First-principles data

formula & symmetry & case & functional & remark & average volume per atom [Å3/atom] & expt. \\
\hline
chalcopyrite InLiTe2 & - & - & PBE+D3 & - & 32.9 & - \\
hexagonal AlCuPd2 & P-6m2 & P = 4 GPa & CHGNet 0.3.0 (machine-learned potential) & - & 14.1 & - \\
rhombohedral ordered FeHf0.5Ti0.5O3 & R3 & P = 4.5 GPa & DFT (LDA) & - & 9.3 & - \\
AuAlSn2O6 & Pmm2 & at 5 GPa & DFT-PBEsol & - & 12.3 & - \\
tetragonal PaNa3F8 & I4/mmm & - & r²SCAN+rVV10 & - & 13.0 & volume = 13.38 Å³/atom (100 K, diffraction) \\
trigonal ordered ZnS0.875Te0.125 & P3m1 & +1.2% uniaxial deformation along [11-20] & Stillinger-Weber (force field) & - & 21.2 & - \\
rhombohedral ordered Mg0.5Cd0.5S & R3m & - & PET-OMAD-S (machine-learned potential) & - & 23.6 & - \\
2H-SiC & P63mc & - & revTPSS & - & 10.3 & volume = 10.34 Å³/atom (diffraction) \\
tetragonal Ni & I4/mmm & - & SevenNet-l3i5 (machine-learned potential) & - & 10.9 & Ni (Fm-3m): volume = 10.94 Å³/atom (293 K, diffraction) \\
monoclinic Ni5Co3Si8 & Pm & - & GFN1-xTB (tight binding) & - & 13.1 & - \\
tetragonal CuPr2O4 & I4/mmm & -3% uniaxial deformation along [100] & DFT-PBEsol & - & 12.7 & unstrained CuPr2O4 (I4/mmm): volume = 13.69 Å³/atom (diffraction) \\
rhombohedral Ni3CoSi8 & R-3m & +1% uniaxial deformation along [100] & GFN1-xTB (tight binding) & - & 14.6 & - \\
orthorhombic ordered Zr0.5Ti0.5N & Cmmm & biaxially strained by -1% in the (010) plane & DFT (r2SCAN) & - & 10.7 & - \\
Mn2Fe2CoNi3 & P4mm & at 10 GPa & MEAM (force field) & - & 11.0 & - \\
tetragonal NiCoSi2 & P4/mmm & biaxially strained by -3.6% in the (100) plane & DFT-PBE & - & 10.9 & - \\
orthorhombic Pb3GeSn2 & Imm2 & - & SevenNet-0 (machine-learned potential) & doubtful: it relaxed to a cell whose proportions differ from the given one's by over 8% & 38.5 & - \\
rock-salt CdS & Fm-3m & - & CHGNet 0.3.0 (machine-learned potential) & - & 20.8 & CdS (F-43m): volume = 24.81 Å³/atom (diffraction) \\
orthorhombic Pt2VSi3 & Pmc21 & biaxially strained by -1.2% in the (001) plane & DFT-PBEsol & - & 13.9 & - \\
cubic La2MgS4 & Fd-3m & P = 3 GPa & DFT-PBEsol & - & 26.1 & - \\
rhombohedral V3HfN4 & R-3m & - & DFT-PBEsol & - & 9.2 & - \\
hcp Ru & P63/mmc & at 8 GPa & revTPSS & - & 13.2 & Ru (P63/mmc) at ambient pressure: volume = 13.57 Å³/atom (diffraction) \\
rhombohedral GeSc2TiO6 & R3 & - & MACE-MPA-0 (machine-learned potential) & - & 12.2 & - \\
monoclinic NiPtGe2 & P21/c & - & CHGNet 0.3.0 (machine-learned potential) & doubtful: it relaxed to a cell whose proportions differ from the given one's by over 8% & 15.5 & - \\
trigonal Bi2LaLi3 & P-3m1 & biaxially strained by -2% in the (0001) plane & RPBE & - & 24.7 & unstrained Bi2LaLi3 (P-3m1): volume = 24.06 Å³/atom (200 K, diffraction) \\
orthorhombic MoIrO4 & Cmmm & P = 5 GPa & PET-OMat-S (machine-learned potential) & not the ground state & 11.2 & - \\
monoclinic GaIn2N3 & Cm & biaxially strained by -1% in the (010) plane & GFN1-xTB (tight binding) & - & 15.5 & - \\
3R-WSe2 & - & - & rVV10 & - & 21.4 & WSe2 (P63/mmc): volume = 20.15 Å³/atom (diffraction) \\
orthorhombic ordered Ga0.6Al0.4As0.2Sb0.8 & Imm2 & - & PET-OMAD-S (machine-learned potential) & - & 27.5 & - \\
hexagonal Al3Ge & P63/mmc & - & DFT-PBE & - & 17.3 & - \\
tetragonal ordered Sn0.5Ge0.5 & I-4m2 & - & DFT (LDA) & - & 22.0 & - \\
antifluorite PbMg2 & - & - & PET-OMat-S (machine-learned potential) & - & 27.5 & volume = 26.62 Å³/atom (diffraction) \\
orthorhombic CoGe & Pnma & - & RPBE & - & 13.6 & - \\